{"formula": "BiCd2O2(PO4)", "sg": "Cmc21", "xc": "r2SCAN", "V/N [Å³/atom]": 13}
{"formula": "cubic Mg2KCsF6", "sg": "No. 225", "xc": "r2SCAN", "V/N [Å³/atom]": 14}
{"formula": "cubic TaBa2SbO6", "sg": "No. 225", "xc": "r2SCAN", "V/N [Å³/atom]": 15}
{"formula": "tetragonal Co2SmB2", "sg": "No. 139", "xc": "r2SCAN", "V/N [Å³/atom]": 12}
{"formula": "cubic TiCu4Te4", "sg": "No. 215", "xc": "r²SCAN+rVV10", "V/N [Å³/atom]": 23}
{"formula": "tetragonal Na2B4O7", "sg": "No. 110", "xc": "r2SCAN", "V/N [Å³/atom]": 10, "measured": "Na2B4O7 (P-1): volume 11.34 Å³/atom (298 K, diffraction)"}
{"formula": "cubic Pd2YLi", "sg": "No. 225", "xc": "r2SCAN", "V/N [Å³/atom]": 18}
{"formula": "tetragonal AuPdZr", "sg": "No. 123", "xc": "r²SCAN+rVV10", "V/N [Å³/atom]": 18}
{"formula": "hexagonal NbSnS2", "sg": "No. 194", "xc": "PBE", "V/N [Å³/atom]": 21, "measured": "volume 20.78 Å³/atom (diffraction)"}
{"formula": "CrB", "sg": "Cmcm", "xc": "PBE", "V/N [Å³/atom]": 8, "measured": "volume 8.55 Å³/atom (diffraction)"}
{"formula": "RaTe", "sg": "Fm-3m", "xc": "r²SCAN+rVV10", "V/N [Å³/atom]": 47}
{"formula": "cubic GaPtBa", "sg": "No. 198", "xc": "PBEsol", "V/N [Å³/atom]": 26}